Calculated properties

Compound & Space group & Case & Theory & Remark & Result & experiment \\
\hline
CaGa3 & Pm-3m & - & r2SCAN meta-GGA & - & bulk elastic modulus 50 GPa & - \\
LaAu2 & P6/mmm, No. 191 & - & r2SCAN meta-GGA & - & magnetic moment 0.0 μB per atom & - \\
CON6 (carbonyl diazide) & Pnma, No. 62 & (011)-oriented surface & r2SCAN+rVV10 & - & surface energy per unit area 0.1 J/m2 & - \\
MgAu2In2 & P-3m1 & - & r2SCAN meta-GGA & - & magnetic moment 0.0 μB per atom & - \\
white phosphorus & P-1, No. 2 & - & HSE06 hybrid DFT & - & calculated min. direct gap 3.80 eV & band gap = 1.9 eV (fibrous red phosphorus) \\
K2MgF4 & I4/mmm, No. 139 & - & HSE06 hybrid DFT & - & calculated min. direct gap 8.99 eV & - \\
KLi2(OH)3 & P21/m, No. 11 & - & r2SCAN+rVV10 & - & ΔH_f -1.6 eV atom⁻¹ & - \\
Cs2Te2 & Pbam, No. 55 & - & G0W0@r2SCAN (with r2SCAN's spin-orbit coupling added) & - & calculated minimum direct band gap (G0W0+SOC) 2.56 eV; calculated energy difference between the lowest direct and fundamental quasiparticle gaps (G₀W₀ including spin–orbit coupling) 0.07 eV & - \\
Hf2Mn & Fd-3m, No. 227 & - & r2SCAN meta-GGA & - & magnetic moment 0.0 μB per atom & - \\
SeS7 & P-1, No. 2 & - & the RPA on formation and cohesion (on r2SCAN's orbitals) & - & E_f (RPA) 0.04 eV atom⁻¹; RPA cohesive energy 2.65 eV atom⁻¹ & - \\
Ag2BeSnTe4 & I-4, No. 82 & - & r2SCAN+rVV10 & - & mean atomic volume 30 Å3/atom & - \\
alpha-copper indium diselenide & - & - & r2SCAN+rVV10 & - & mean atomic volume 24 Å3/atom & volume = 24.26 Å³/atom (diffraction) \\
LiBeP & P4/nmm, No. 129 & - & derived from r2SCAN and from AFQMC on cohesion (with the RPA's size correction) & - & volumetric cohesive energy from auxiliary-field quantum Monte Carlo 0.2744 eV/Å³ & - \\
Pr2Ir2Ga & C2/c, No. 15 & - & HSE06 hybrid DFT & 4f levels left out & calculated E_g 0.0 eV & - \\
Mn5Ga3 & Cmmm & - & r2SCAN meta-GGA & - & mean atomic volume 14 Å3/atom & - \\
Ba3Rh & Immm, No. 71 & - & r2SCAN meta-GGA & - & ΔH_f -0.2 eV atom⁻¹ & - \\
defect chalcopyrite cadmium gallium telluride & - & (101)-oriented surface & r2SCAN+rVV10 & - & surface energy per unit area 0.5 J/m2 & - \\
Hg2ZnTeSe2 & Cmc21, No. 36 & - & r2SCAN+rVV10 & - & mean atomic volume 28 Å3/atom & - \\
NiRhAs & P4/nmm & - & r2SCAN meta-GGA & - & ΔH_f -0.3 eV atom⁻¹ & - \\
NaPd3H2 & Cmmm, No. 65 & - & DFT-LDA & - & bulk elastic modulus 141 GPa & - \\
OsPS & P21/c, No. 14 & (001)-oriented surface & r2SCAN+rVV10 & - & surface energy per unit area 1.8 J/m2 & - \\
La2NiSnO6 & P21/c & - & r2SCAN, Reuss's bound at 300 K & - & r2SCAN-calculated K_Reuss at 300 K 151.9 GPa & - \\
Ca6VO8 & Fm-3m, No. 225 & - & r2SCAN meta-GGA & - & mean atomic volume 14 Å3/atom & - \\
Te2Br2Cl2 & P1, No. 1 & (02-1)-oriented surface & r2SCAN+rVV10 & - & surface energy per unit area 0.2 J/m2 & - \\
P4O7Se & P-1 & - & r2SCAN+rVV10 & - & G-modulus 8 GPa; Young's modulus of elasticity 19 GPa & - \\
trigonal yttrium oxyfluoride & - & - & derived from DFT (r2SCAN) & - & starting DFT (r2SCAN) gap for G0W0 5.49 eV & - \\
Na4CuO3 & Cc, No. 9 & - & r2SCAN+U & - & mean atomic volume 14 Å3/atom & - \\
CsTe4 & Pbcm, No. 57 & - & r2SCAN+rVV10 & - & bulk elastic modulus 14 GPa & - \\
ZrTiZnN & Cmcm, No. 63 & (010)-oriented surface & r2SCAN meta-GGA & - & E_vac − E_F 4.8 eV & - \\
BaSm2NiO5 & Immm, No. 71 & - & r2SCAN+U & 4f moments left out & largest atomic magnetic moment 1.61 Bohr magnetons; magnetisation μ_0M 0.00 T; energy gain of the FM state over the most stable alternative spin configuration -54 meV per magnetic atom & - \\
FeZn6 & Fm-3m, No. 225 & - & r2SCAN meta-GGA & - & ΔH_f 0.0 eV atom⁻¹ & - \\
TbMg2 & P63/mmc, No. 194 & (11-20)-oriented surface & r2SCAN meta-GGA & - & surface energy per unit area 1.0 J/m2 & - \\